When PdCuSn2 [#225] is calculated with PET-OMAD-S (machine-learned potential), the lowest optical phonon at the zone centre (negative if imaginary) is 46.71 cm⁻¹.
When unstrained MoP (P-6m2) is measured, the band gap is 0 eV (a metal, no gap). When hexagonal MoP (under uniaxial strain of +1.6% in the [1-100] direction) is calculated with HSE, the computed band gap is 0.00 eV.
We ran PET-MAD-S 1.6 (machine-learned potential) on MoSiGe [#153] (-0.75% (0001) biaxial strain) and found that its energy relative to the unstrained cell is 1.734 meV/atom and its mean in-plane stress, positive in tension is -2.699 GPa.
We ran HSE on L12 TiIr3 [#221] and found that its formation energy is -0.86 eV/atom.
We ran GGA-PBEsol on Mg6Au2Pd [P-3m1] and found that its lowest optical phonon at the zone centre (negative if imaginary) is 35.23 cm⁻¹.
When Ba2LaNbO6 [#12] (under uniaxial strain of +2% in the [100] direction) is calculated with HSE (remark: without LO-TO splitting), the highest zone-center phonon frequency is 775 cm-1.
We ran EAM (force field) on MoTa2W3 [#164] and found that its lowest optical phonon at the zone centre (negative if imaginary) is 114.6 cm⁻¹.
When HfSn3SSe7 [#156] is calculated with HISS, the computed band gap is 1.42 eV.
When YO [P63/mmc] is calculated with r²SCAN, the resistivity from phonons at 300 K (in the basal plane) is 68.28 μΩ cm, the resistivity from phonons at 300 K (along c) is 17.60 μΩ cm, the electron-phonon coupling constant λ is 0.545 and the electrons' mean free path at 300 K is 4.570 nm.
When NbTaCN [#157] is calculated with GGA-PBEsol (remark: without LO-TO splitting), the highest zone-center phonon frequency is 795 cm-1.
We ran Stillinger-Weber (force field) on CdZn3SeS2Te [#8] and found that its volume is 23.9 Å³/atom.
We ran GGA-PBEsol on ScInN2 [#160] (remark: without LO-TO splitting) and found that its highest zone-center phonon frequency is 587 cm-1.